Simulation summary

Q: What does HSE06@PBE give for a (100)-oriented monoclinic GaAlO3 surface (C2/m, No. 12) (11.8 Å thick film)?
A: The valence band maximum below the vacuum level is 8.51 eV.

Task: estimate the PBEsol result for Ba2ZrPbO6 (Fm-3m, No. 225).
Answer: ΔHf -2.60 eV/atom

Task: estimate the PBE0@PBE result for a (100)-oriented CaCdF4 surface (Pmmn, No. 59) (7.8 Å thick film).
Answer: valence band maximum below the vacuum level 9.20 eV

Q: What does PBE+D3(BJ) give for an atomically thin sheet of vanadium(III) oxybromide (VOBr) (Pmmn, No. 59) (1L nanosheet)?
A: The ΔHf is -1.64 eV/atom.

Task: estimate the PBE result for a neutral Fe vacancy (VFe) (site 2 of 2) in SrFe2P4O14 (P-1, No. 2) (supercell size: 42 atoms) (remark: not the ground state).
Answer: average nearest-neighbor outward relaxation at the defect site 0.261 Å and largest host-atom relaxation distance 0.477 Å

Task: estimate the PBEsol result for an atomically thin sheet of Ge3Si3P4As2 (remark: doubtful).
Answer: electron affinity 3.98 eV

Q: What does HSE06@PBE give for CaSrF4 (R-3m, No. 166)?
A: The calculated direct band gap is 9.311 eV.

Q: What does PBE give for Pb on the In site (PbIn) in InScO3 (R3c, No. 161) (1-in-8 replacement)?
A: The calculated max. energy gap near EF is 1.374 eV and the calculated energy separation between the highest filled and lowest empty states is 0.119 eV.

Q: What does r²SCAN+rVV10 give for Hg2SeTe (R3m, No. 160) (remark: doubtful: it includes the strain energy of another functional's geometry)?
A: The ΔHf is -0.17 eV/atom.

Q: What does PBEsol give for a neutral Cu vacancy (VCu) (next to 3 S) in Cu2FeSSe2 (P3m1, No. 156) (supercell size: 36 atoms, reference: pure elements)?
A: The ΔEf is 0.94 eV.

Task: estimate the PBEsol result for a (100)-oriented SnSi2Ge3 surface (I-4m2, No. 119) (film thickness: 8.1 Å, termination: H).
Answer: electron affinity 3.56 eV

Q: What does r²SCAN+rVV10 give for Na2Li4MnCl8 (I4/mmm)?
A: The maximum atom-resolved spin moment is 4.441 Bohr magnetons and the alloy formation enthalpy from the Fm-3m parent compounds Na6MnCl8 and Li6MnCl8 is 24.48 meV atom⁻¹.

Task: estimate the r²SCAN result for Li2CuP (P6_3/mmc, No. 194).
Answer: lattice parameter a 3.997 Å and c 7.728 Å
In experiments on Li2CuP (P63/mmc), a = 4.048, c = 7.709 Å (150 K, diffraction).

Task: estimate the PBE result for a sheet of CrBr2Cl.
Answer: calculated Eg 1.67 eV

Q: What does PBE+D3(BJ) give for an atomically thin sheet of CdZnCl2Br2 (Cm, No. 8) (1L nanosheet)?
A: The calculated direct band gap is 3.601 eV.

Task: estimate the PBE result for the (110) surface of indium antimonide (InSb) (7.0 Å thick film).
Answer: valence band maximum below the vacuum level 4.59 eV
In the lab, it shows an ionisation energy of 4.77 eV (single crystal, (110) face, photoelectric threshold).